Formula	Symmetry	System	Theory	Remark	Result	observed
LiAu$_{2}$	P-3m1	-	rSCAN	-	theoretical band gap 0.00 eV	-
Li$_{2}$AgF$_{6}$	P-42$_{1}$m	-	SevenNet-0 (machine-learned potential)	-	min. optical phonon freq. at Γ (imag. as negative) 21.34 cm⁻¹	-
beta-TiPt	-	at p = 6 GPa	CHGNet 0.3.0 (machine-learned potential)	without LO-TO splitting	maximum zone-center phonon frequency (no LO-TO splitting) 78 cm⁻¹	-
ordered Sn$_{0.25}$Ge$_{0.75}$S$_{0.25}$Se$_{0.75}$	Pmm2	under uniaxial strain of +0.75% in the [001] direction	PET-OMat-S (machine-learned potential)	-	V/N 24.3 Å³ per atom	-
trigonal MoSnCaO₆	P312, trigonal	-	GGA-PBEsol	-	min. optical phonon freq. at Γ (imag. as negative) 45.23 cm⁻¹; average ε$_{∞}$ 4.929; static refractive index n(0) averaged over directions 2.220; refractive index difference n$_{e}$ − n$_{o}$ -0.409	-
ordered Mg$_{0.5}$Zn$_{0.5}$O	Cm	+1.5% (001) biaxial strain, out-of-plane dimension fixed	GGA-PBEsol	-	energy difference ΔE with respect to the unstrained lattice 4.437 meV per atom; direction-averaged in-plane stress σ$_{ip}$ (positive for tension) 4.155 GPa	-
wurtzite CdSe	-	-	GGA-PBE	-	V/N 29.9 Å³ per atom	volume = 28.05 Å³/atom (diffraction)
Ba3HfTi2O9	Amm2	-1% uniaxial strain along [001]	GGA-PBE	-	energy difference ΔE with respect to the unstrained lattice 0.879 meV per atom; applied uniaxial stress (σ > 0 for tension) -1.880 GPa	-
MgCu6Zn	P4/mmm	+0.8% biaxial strain in the (110) plane	CHGNet 0.3.0 (machine-learned potential)	-	energy difference ΔE with respect to the unstrained lattice 0.728 meV per atom; direction-averaged in-plane stress σ$_{ip}$ (positive for tension) 1.106 GPa	-
B20 RuSi	-	-	GGA-PBE	without LO-TO splitting	maximum zone-center phonon frequency (no LO-TO splitting) 432 cm⁻¹	-
GeHf2O6	C2	-	GGA-PBE	-	theoretical direct gap E$_{g}$,dir 4.448 eV	-
PbO	-	2D form, uniaxial ε = +0.5% along the shortest lattice translation	rev-vdW-DF2	without LO-TO splitting	maximum zone-center phonon frequency (no LO-TO splitting) 488 cm⁻¹	-
ordered Hf$_{0.25}$Zr$_{0.75}$O$_{2}$	C222	-	GGA-PBEsol	-	ΔH$_{f}$ -3.49 eV per atom	-
WS$_{3}$	Pm-3m	-2.4% (111) biaxial strain	GFN1-xTB (tight binding)	-	min. optical phonon freq. at Γ (imag. as negative) 79.01 cm⁻¹	-
Pb$_{2}$ScTaO$_{6}$	P4/mmm	at p = 2 GPa	HSE	-	theoretical band gap 3.14 eV	-
ordered Ga$_{0.4}$Al$_{0.6}$P$_{0.8}$As$_{0.2}$	Imm2	-	r²SCAN	-	ΔH$_{f}$ -0.63 eV per atom	-